Relaxed structures from a DFT study of O on Te's site in ZnTe (F-43m); neutral, O relaxed off the site

They can include metastable forms, forms that only their symmetry keeps from distorting, and reference structures, such as a clean host or a free molecule. Many lattices were held, and may come from another functional.

A supercell with the defect (1 O, 31 Te and 32 Zn atoms), relaxed in r2SCAN:
64
Lattice="0 12.228 0 -12.228 0 0 0 0 12.228" pbc="T T T"
Zn -6.168 6.047 0.028
Zn -2.995 9.22 0.027
Zn -11.779 0.241 0.248
Zn -9.419 2.598 0.249
O -10.405 1.233 1.233
Te -4.605 1.532 1.527
Te -7.76 4.459 1.495
Te -1.565 4.627 1.5
Te -10.699 7.665 1.526
Te -4.612 7.671 1.511
Te -7.674 10.734 1.503
Te -1.401 10.817 1.497
Zn -9.42 0.24 2.608
Zn -9.162 6.109 3.004
Zn -3.058 12.212 3.005
Zn -6.16 3.065 3.067
Zn -3.105 6.155 3.069
Zn -6.153 9.2 3.055
Zn -0.012 9.209 3.068
Zn -0.325 3.374 3.378
Te -7.757 1.498 4.455
Te -10.665 10.814 4.456
Te -1.566 1.504 4.624
Te -10.675 4.626 4.622
Te -4.606 4.588 4.586
Te -7.658 7.64 4.567
Te -1.531 7.665 4.586
Te -4.584 10.717 4.566
Zn -6.167 0.022 6.051
Zn -9.158 3.001 6.111
Zn -6.134 6.119 6.123
Zn -9.196 9.216 6.053
Zn -3.066 9.191 6.122
Zn -12.171 12.21 6.111
Zn -3.106 3.064 6.163
Zn -0.015 6.157 6.161
Te -7.658 4.571 7.637
Te -4.581 7.643 7.64
Te -7.635 10.695 7.61
Te -1.51 10.719 7.638
Te -10.697 1.531 7.66
Te -4.614 1.514 7.67
Te -1.53 4.589 7.663
Te -10.684 7.672 7.668
Zn -2.995 0.022 9.224
Zn -6.154 3.052 9.208
Zn -0.01 3.062 9.214
Zn -9.198 6.048 9.221
Zn -3.067 6.116 9.196
Zn -6.113 9.165 9.17
Zn -0.001 9.203 9.207
Zn -9.151 12.199 9.167
Te -7.676 1.505 10.731
Te -4.584 4.569 10.716
Te -7.636 7.613 10.692
Te -1.511 7.642 10.715
Te -10.676 10.734 10.731
Te -4.554 10.695 10.692
Te -1.399 1.497 10.813
Te -10.665 4.457 10.812
Zn -3.054 2.998 12.215
Zn -12.172 6.108 12.211
Zn -9.15 9.164 12.205
Zn -6.111 12.202 12.207

A supercell with the defect (1 O, 107 Te and 108 Zn atoms), relaxed in r2SCAN:
216
Lattice="0 18.342 0 -18.342 0 0 0 0 18.342" pbc="T T T"
Zn -6.115 0 0.001
Zn -9.18 3.043 0.011
Zn -12.311 6.025 0.022
Zn -6.112 6.101 0.002
Zn -9.189 9.145 0.01
Zn -15.284 9.173 0.001
Zn -3.046 9.169 0.001
Zn -18.33 12.236 0.007
Zn -12.224 12.224 -0.001
Zn -6.089 12.248 0.006
Zn -9.167 15.283 0
Zn -2.972 15.365 0.02
Zn -17.894 0.241 0.248
Zn -15.535 2.593 0.244
O -16.528 1.233 1.235
Te -10.719 1.525 1.525
Te -4.588 1.531 1.531
Te -13.887 4.441 1.499
Te -7.647 4.583 1.53
Te -1.558 4.617 1.502
Te -16.815 7.646 1.529
Te -10.744 7.599 1.518
Te -4.599 7.656 1.526
Te -13.757 10.701 1.529
Te -7.653 10.712 1.519
Te -1.526 10.704 1.528
Te -16.81 13.775 1.522
Te -10.72 13.778 1.526
Te -4.543 13.801 1.518
Te -13.793 16.848 1.5
Te -7.643 16.817 1.529
Te -1.389 16.939 1.501
Zn -15.538 0.241 2.598
Zn -9.181 0.01 3.045
Zn -15.262 6.103 3.011
Zn -15.295 12.238 3.044
Zn -9.186 12.244 3.048
Zn -12.267 15.321 3.044
Zn -3.048 18.319 3.013
Zn -12.266 3.06 3.059
Zn -6.119 3.058 3.059
Zn -9.185 6.112 3.054
Zn -3.087 6.143 3.069
Zn -12.229 9.166 3.052
Zn -6.131 9.189 3.056
Zn 0 9.177 3.057
Zn -3.054 12.243 3.053
Zn -6.108 15.288 3.052
Zn -0.002 15.319 3.057
Zn -0.3 3.357 3.358
Te -13.886 1.499 4.439
Te -16.786 16.939 4.442
Te -7.647 1.529 4.583
Te -1.56 1.502 4.618
Te -16.788 4.617 4.617
Te -10.713 4.575 4.575
Te -4.595 4.592 4.592
Te -13.76 7.628 4.573
Te -7.654 7.647 4.581
Te -1.535 7.654 4.59
Te -16.812 10.704 4.582
Te -10.708 10.706 4.578
Te -4.589 10.714 4.58
Te -13.771 13.773 4.572
Te -7.648 13.767 4.578
Te -1.517 13.77 4.575
Te -10.718 16.828 4.57
Te -4.572 16.819 4.576
Zn -12.314 0.02 6.026
Zn -15.308 15.366 6.028
Zn -6.112 0.001 6.104
Zn -15.26 3.009 6.102
Zn -9.185 3.053 6.112
Zn -3.088 3.069 6.146
Zn -12.226 6.108 6.109
Zn -6.131 6.121 6.121
Zn -0.015 6.144 6.144
Zn -15.283 9.168 6.101
Zn -9.179 9.178 6.112
Zn -3.065 9.188 6.119
Zn -18.338 12.241 6.11
Zn -12.242 12.242 6.103
Zn -6.12 12.239 6.111
Zn -9.186 15.3 6.103
Zn -3.051 15.284 6.108
Zn -18.297 18.314 6.105
Te -16.815 1.53 7.644
Te -10.746 1.518 7.598
Te -13.761 4.574 7.627
Te -7.654 4.581 7.646
Te -10.705 7.642 7.641
Te -4.588 7.646 7.645
Te -13.76 10.7 7.633
Te -7.644 10.704 7.64
Te -1.524 10.71 7.644
Te -16.804 13.8 7.599
Te -10.704 13.762 7.634
Te -4.584 13.764 7.641
Te -13.774 16.829 7.617
Te -7.645 16.819 7.634
Te -1.518 16.819 7.63
Te -4.6 1.526 7.657
Te -1.535 4.591 7.653
Te -16.809 7.654 7.654
Zn -9.194 0.009 9.146
Zn -15.294 12.245 9.146
Zn -15.285 0.001 9.173
Zn -3.046 0.001 9.169
Zn -12.228 3.053 9.165
Zn -6.133 3.056 9.191
Zn 0 3.058 9.178
Zn -15.284 6.101 9.169
Zn -9.179 6.112 9.178
Zn -3.065 6.118 9.188
Zn -12.233 9.171 9.172
Zn -6.117 9.174 9.175
Zn 0.001 9.183 9.185
Zn -9.175 12.233 9.168
Zn -3.055 12.236 9.175
Zn -18.336 15.287 9.165
Zn -12.24 15.296 9.153
Zn -6.114 15.293 9.17
Te -13.757 1.53 10.7
Te -7.654 1.518 10.711
Te -1.526 1.529 10.704
Te -16.813 4.583 10.705
Te -10.707 4.578 10.705
Te -4.588 4.58 10.714
Te -13.759 7.633 10.7
Te -7.644 7.641 10.703
Te -1.523 7.643 10.711
Te -16.805 10.707 10.708
Te -10.699 10.697 10.697
Te -4.583 10.702 10.702
Te -13.758 13.756 10.687
Te -7.639 13.759 10.697
Te -1.521 13.765 10.703
Te -16.813 16.815 10.699
Te -10.701 16.815 10.688
Te -4.577 16.818 10.701
Zn -18.331 0.007 12.236
Zn -12.224 0 12.225
Zn -6.09 0.006 12.249
Zn -15.293 3.043 12.239
Zn -9.185 3.047 12.245
Zn -3.054 3.051 12.245
Zn -18.339 6.108 12.244
Zn -12.24 6.102 12.242
Zn -6.12 6.111 12.239
Zn -15.293 9.145 12.247
Zn -9.175 9.167 12.234
Zn -3.055 9.175 12.236
Zn -18.333 12.24 12.24
Zn -12.231 12.224 12.225
Zn -6.111 12.232 12.232
Zn -15.284 15.28 12.223
Zn -9.167 15.289 12.224
Zn -3.047 15.296 12.239
Te -10.691 13.749 13.748
Te -13.743 16.8 13.74
Te -16.81 1.522 13.774
Te -10.721 1.528 13.778
Te -4.543 1.518 13.802
Te -13.77 4.572 13.773
Te -7.647 4.578 13.767
Te -1.518 4.574 13.772
Te -16.803 7.599 13.801
Te -10.703 7.633 13.762
Te -4.584 7.641 13.763
Te -13.757 10.687 13.757
Te -7.639 10.697 13.758
Te -1.521 10.704 13.764
Te -16.812 13.775 13.775
Te -4.578 13.761 13.76
Te -7.632 16.815 13.758
Te -1.516 16.826 13.771
Zn -9.167 0.001 15.283
Zn -12.267 3.045 15.323
Zn -6.108 3.052 15.289
Zn 0 3.055 15.32
Zn -9.184 6.102 15.301
Zn -3.052 6.108 15.285
Zn -18.336 9.165 15.287
Zn -12.238 9.152 15.298
Zn -6.114 9.17 15.293
Zn -15.283 12.224 15.28
Zn -9.168 12.224 15.29
Zn -3.047 12.239 15.296
Zn -18.331 15.32 15.319
Zn -12.219 15.276 15.276
Zn -6.096 15.295 15.296
Zn -15.262 18.311 15.28
Zn -2.972 0.019 15.366
Zn -15.306 6.028 15.369
Te -13.793 1.499 16.847
Te -7.642 1.529 16.816
Te -10.716 4.57 16.828
Te -4.57 4.575 16.82
Te -13.771 7.617 16.83
Te -7.643 7.633 16.819
Te -1.518 7.63 16.818
Te -16.812 10.7 16.814
Te -10.7 10.688 16.816
Te -4.576 10.701 16.817
Te -13.743 13.741 16.799
Te -7.632 13.759 16.815
Te -1.516 13.772 16.825
Te -16.791 16.847 16.848
Te -10.684 16.801 16.8
Te -4.56 16.828 16.829
Te -1.387 1.499 16.94
Te -16.786 4.441 16.94
Zn -3.044 3.011 18.319
Zn -18.296 6.105 18.314
Zn -15.26 15.28 18.313
Zn -12.224 18.316 18.316

A supercell with the defect (1 O, 31 Te and 32 Zn atoms), relaxed in HSE06 with r2SCAN's correction to the forces for the k-mesh:
64
Lattice="0 12.2754 0 -12.2754 0 0 0 0 12.2754" pbc="T T T"
Zn -6.191 6.068 0.026
Zn -3.006 9.257 0.028
Zn -11.818 0.238 0.24
Zn -9.457 2.608 0.246
O -10.433 1.222 1.22
Te -4.624 1.537 1.532
Te -7.791 4.474 1.498
Te -1.58 4.649 1.512
Te -10.742 7.693 1.534
Te -4.633 7.702 1.515
Te -7.701 10.772 1.507
Te -1.404 10.859 1.5
Zn -9.45 0.238 2.607
Zn -9.197 6.129 3.014
Zn -3.066 12.263 3.012
Zn -6.184 3.077 3.078
Zn -3.124 6.188 3.083
Zn -6.175 9.236 3.069
Zn -0.013 9.246 3.08
Zn -0.345 3.405 3.412
Te -7.789 1.501 4.469
Te -10.706 10.859 4.47
Te -4.626 4.607 4.605
Te -10.72 4.651 4.649
Te -7.69 7.669 4.585
Te -1.538 7.696 4.607
Te -4.6 10.759 4.582
Te -1.584 1.516 4.65
Zn -6.191 0.02 6.07
Zn -9.195 3.011 6.131
Zn -6.159 6.144 6.146
Zn -3.079 9.228 6.148
Zn -9.232 9.255 6.073
Zn -12.219 12.263 6.128
Zn -3.129 3.08 6.198
Zn -0.014 6.191 6.195
Te -7.665 10.736 7.638
Te -10.739 1.536 7.689
Te -4.634 1.515 7.703
Te -7.686 4.585 7.666
Te -1.536 4.608 7.696
Te -10.719 7.702 7.703
Te -4.6 7.672 7.67
Te -1.512 10.76 7.666
Zn -6.174 3.062 9.244
Zn -3.077 6.144 9.232
Zn -6.138 9.199 9.204
Zn 0 9.236 9.243
Zn -9.184 12.248 9.202
Zn -3.003 0.017 9.258
Zn -0.009 3.073 9.251
Zn -9.227 6.065 9.259
Te -7.665 7.64 10.734
Te -4.571 10.735 10.733
Te -7.705 1.512 10.772
Te -4.599 4.586 10.757
Te -1.516 7.671 10.76
Te -10.715 10.771 10.769
Te -1.403 1.499 10.855
Te -10.706 4.473 10.857
Zn -3.063 3.009 12.262
Zn -12.22 6.127 12.264
Zn -9.185 9.197 12.253
Zn -6.135 12.25 12.251

A supercell with the defect (1 O, 31 Te and 32 Zn atoms), relaxed in PBEsol with r2SCAN's correction to the forces for the k-mesh:
64
Lattice="0 12.1413 0 -12.1413 0 0 0 0 12.1413" pbc="T T T"
Zn -6.122 6.003 0.025
Zn -2.974 9.154 0.026
Zn -11.701 0.248 0.248
Zn -9.358 2.599 0.251
O -10.348 1.248 1.242
Te -4.575 1.52 1.515
Te -7.704 4.426 1.479
Te -1.559 4.597 1.485
Te -10.625 7.612 1.516
Te -4.581 7.618 1.498
Te -7.625 10.661 1.497
Te -1.386 10.743 1.476
Zn -9.354 0.247 2.595
Zn -6.114 3.042 3.045
Zn -9.095 6.064 2.98
Zn -3.082 6.114 3.046
Zn -6.111 9.136 3.034
Zn -0.012 9.145 3.045
Zn -3.035 12.123 2.979
Zn -0.322 3.345 3.357
Te -7.703 1.481 4.42
Te -10.582 10.74 4.419
Te -7.603 7.583 4.534
Te -4.549 10.639 4.532
Te -1.566 1.486 4.598
Te -10.594 4.599 4.594
Te -4.572 4.555 4.552
Te -1.518 7.61 4.553
Zn -6.123 0.018 6.005
Zn -9.13 9.152 6.007
Zn -9.093 2.978 6.065
Zn -3.088 3.042 6.124
Zn -6.088 6.074 6.078
Zn -0.01 6.118 6.121
Zn -3.044 9.122 6.079
Zn -12.086 12.123 6.062
Te -10.623 1.518 7.605
Te -4.584 1.497 7.619
Te -7.6 4.534 7.581
Te -1.517 4.556 7.607
Te -10.601 7.619 7.619
Te -4.549 7.587 7.585
Te -7.582 10.619 7.556
Te -1.497 10.64 7.582
Zn -6.11 3.026 9.146
Zn -0.01 3.037 9.147
Zn -3.043 6.074 9.127
Zn -6.072 9.098 9.104
Zn 0 9.137 9.145
Zn -9.087 12.115 9.103
Zn -2.972 0.016 9.157
Zn -9.127 5.999 9.156
Te -4.548 4.535 10.636
Te -7.582 7.558 10.617
Te -1.5 7.585 10.639
Te -4.524 10.618 10.616
Te -7.628 1.499 10.661
Te -1.386 1.479 10.737
Te -10.586 4.423 10.736
Te -10.605 10.662 10.66
Zn -3.031 2.976 12.126
Zn -12.086 6.061 12.128
Zn -9.086 9.1 12.12
Zn -6.071 12.116 12.12
